Calculated properties

BeZnTe2 [R3m], +4.5% biaxial strain in the (0001) plane by WC -> calculated energy gap 1.40 eV
monoclinic InSb [P21/m] by HSE06 hybrid DFT -> calculated energy gap 0.00 eV; vs experimental value: InSb (zincblende, F-43m): band gap 0.17 eV (300 K)
tetragonal HfTiMoCu [P4mm] by rSCAN -> calculated energy gap 0.00 eV
tetragonal AlB3N4 [P-4m2], +3% uniaxial strain along [110] by GLLB-SC -> calculated energy gap 5.45 eV
orthorhombic K2Li4BiSb [Pmm2], -1.5% uniaxial strain along [001] by HSE06 hybrid DFT -> calculated energy gap 1.12 eV
tetragonal Ga4NP2As [I-42m], +3.6% shear strain between [110] and [001] by DD-r²SCANH -> calculated energy gap 1.49 eV
rhombohedral CaHfO3 [R-3] by HSE06 hybrid DFT -> calculated energy gap 6.67 eV
tetragonal YNbO4 [I41/a], +2.4% biaxial strain in the (001) plane by HSE06 hybrid DFT -> calculated energy gap 5.37 eV; vs experimental value: unstrained YNbO4 (C2/c): band gap 4.4 eV (transmittance)
tetragonal Ga2BP3 [I-4m2], on the lattice of Al2BP3 by HSE12 -> calculated energy gap 1.76 eV
orthorhombic TaH [Cccm] by HSE06 hybrid DFT -> calculated energy gap 0.00 eV
orthorhombic CuGaSeTe [I212121] by HSE06 hybrid DFT -> calculated energy gap 1.23 eV; vs experimental value: CuGaSeTe (I-42d): band gap 1.5 eV (film, optical transmittance and reflectance)
tetragonal LaAlGe [I41md] by r²SCAN+rVV10 -> calculated energy gap 0.00 eV; vs experimental value: band gap 0 eV (a metal, no gap)